{"formula": "In5As2P2Sb", "sg": "P1", "case": "P1 order with 56% unlike pairs", "xc": "HSE06", "energy relative to the P1 order with 67% unlike pairs [meV/atom]": 1.449}
{"formula": "Hf2Ge", "sg": "I4/mcm", "case": "+1% uniaxial strain along [001]", "xc": "PBEsol", "remark": "doubtful", "density of states within about 0.2 eV of the Fermi level [states/eV per atom]": 0.407}
{"formula": "A15 SnV3", "sg": "Pm-3n", "case": "-2.4% uniaxial strain along [111]", "expt.": "unstrained SnV3 (Pm-3n): band gap = 0 eV (a metal, no gap)", "xc": "r²SCAN+SOC", "computed band gap [eV]": 0.00}
{"formula": "trigonal HgMg2S2Te", "sg": "P3m1", "xc": "PET-OMAD-S (machine-learned potential)", "shear modulus (Hill average) [GPa]": 12.23, "Young's modulus (Hill average) [GPa]": 33.75, "elastic constant C11 [GPa]": 66.07, "elastic constant C12 [GPa]": 39.87, "elastic constant C13 [GPa]": 33.98, "elastic constant C33 [GPa]": 73.84}
{"formula": "monoclinic Ag2S3Si", "sg": "P2_1/c", "case": "+3% uniaxial strain along [010], other dimensions held", "xc": "r2SCAN", "hole mass (harmonic mean over directions) [m_e]": 1.889, "energy relative to the unstrained cell [meV/atom]": 3.507, "uniaxial stress, positive in tension [GPa]": 1.736}
{"formula": "monoclinic CuLi2S4Sb", "sg": "Pc", "case": "+2% biaxial strain in the (001) plane, other dimensions held", "xc": "Hartree-Fock", "onset of strong absorption (10 per μm) [eV]": 9.064, "reflectance at 589 nm [%]": 8.330, "refractive index at 589 nm": 1.811, "extinction coefficient at 589 nm": 0.000, "refractive index at 193 nm": 1.988, "extinction coefficient at 193 nm": 0.000}
{"formula": "tetragonal AgAlSe2 (silver aluminum selenide)", "sg": "P4_2/m", "expt.": "AgAlSe2 (I-42d): volume = 23.83 Å³/atom (diffraction)", "xc": "AM05", "volume [Å³ per atom]": 29.5}
{"formula": "tetragonal B4BiP3", "sg": "I-42m", "xc": "PBEsol", "volume [Å³ per atom]": 13.2}
{"formula": "Hf4ZrN4", "sg": "I4/m", "case": "-1% biaxial strain in the (001) plane", "xc": "r2SCAN", "remark": "doubtful: the average over energy may be far from the value at the Fermi level itself, and can even change the other way", "density of states within about 0.2 eV of the Fermi level [states/eV per atom]": 0.434}
{"formula": "tetragonal Ge4N8PbSi", "sg": "I-4", "xc": "PET-OMat-S (machine-learned potential)", "volume [Å³ per atom]": 12.3}
{"formula": "tetragonal BaBi4Br2O6", "sg": "I4/mmm", "xc": "r²SCAN+D3(BJ)", "lattice constant a [Å]": 3.965, "lattice constant c [Å]": 32.47, "density [g/cm³]": 7.995, "mean distance to the nearest neighbour [Å]": 2.427}
{"formula": "triclinic C18H12Br4", "sg": "P-1", "case": "at 4 GPa", "xc": "HSE06+D3(BJ)", "computed band gap [eV]": 1.80}